We ran PBEsol on a neutral Al vacancy (12-fold site) in BaPt4Al6 (P-6m2) (33-atom cell) and found that its density of states within about 0.4 eV of the Fermi energy is 0.393 states/eV per atom.
We ran HSE06 on monoclinic FeAs4 (C2/m, #12) (remark: doubtful) and found that its calculated minimum direct energy gap is 0.984 eV.
We ran HSEsol on a neutral O monovacancy (site 2 of 3) in monoclinic Y2ZrO5 (C2/c, #15) (periodic cell with 32 atoms) and found that its calculated widest gap in the density of states around EF is 3.673 eV and its calculated E_LUMO − E_HOMO is 1.692 eV.
When the (11-20) surface of LaYNi4Sn2 (P-6m2) (6.5 Å film) is calculated with r2SCAN, the density of states within about 0.2 eV of the Fermi energy is 0.772 states/eV per atom.
When a neutral Ga vacancy in Sc3NiGa3Si2 (P31m) (27-atom cell, from the pure elements) is calculated with TM (remark: doubtful: it includes the strain energy of another functional's geometry), the formation energy E_f is 1.83 eV.
When the (001) surface of CrSbS3 (Pnma) (18.8 Å film) is calculated with r2SCAN+rVV10, the calculated band gap Eg is 1.03 eV. In the lab, bulk CrSbS3 (Pnma) shows a band gap of 0.9 eV (resistivity against temperature).
When Mg substituting for Zn in ScPt6Zn (P4/mmm) (1 in 4) is calculated with PBEsol, the substitution energy is -0.92 eV.
When a Cd dopant on a Ta site in LiNbO3-type LiTaO3 (site fraction 1/8) is calculated with r2SCAN, the largest single-site spin moment (m_max) is 0.330 Bohr magnetons.
When the (100) facet of orthorhombic IrGe (Pnma, #62) (8.3-Å-thick slab) is calculated with r2SCAN, the work function Φ is 4.88 eV.
We ran HSEsol on a neutral Hf monovacancy (next to 3 C and 3 N) in triclinic Hf6C3N2O (P-1, #2) (periodic cell with 36 atoms) and found that its density of states within about 0.4 eV of the Fermi energy is 0.175 states/eV per atom.
We ran PBEsol on orthorhombic La4RuCuAu2 (Pmm2, #25) and found that its incompressibility is 69 GPa.
We ran r2SCAN on HfZr2Co9 (R-3m) and found that its lattice constant a is 4.725 angstrom, its c lattice constant is 23.50 angstrom, its density ρ is 9.772 g/cm^3, its mean nearest-neighbour distance is 2.445 angstrom and its mean nearest-neighbour (NN) distance of cobalt for a coordination number of 6 is 2.363 angstrom.
We ran vdW-DF3-opt1 on a neutral Zr-on-Rh antisite (site 4 of 5) in tetragonal ScZr3Rh12 (P4/mmm, #123) (periodic cell with 32 atoms) and found that its density of states within about 0.4 eV of the Fermi energy is 0.831 states/eV per atom.
When the (11-20) facet of trigonal KNaPH (P3m1, #156) (7.4-Å-thick slab) is calculated with HSE06, the E_surf is 0.36 J/m2.
When a neutral Sn monovacancy (site 3 of 3) in orthorhombic Ni2InSn (Pmm2, #25) (24-atom cell, chemical potentials of the pure elements) is calculated with LDA (remark: doubtful: it includes the strain energy of another functional's geometry), the formation energy E_f is 2.10 eV.
We ran HSE06 on a Ti dopant on a W site in rhombohedral ordered ZrW0.5Mo1.5 (R-3m, #166) (site fraction 1/4) and found that its density of states within about 0.4 eV of the Fermi energy is 0.476 states/eV per atom.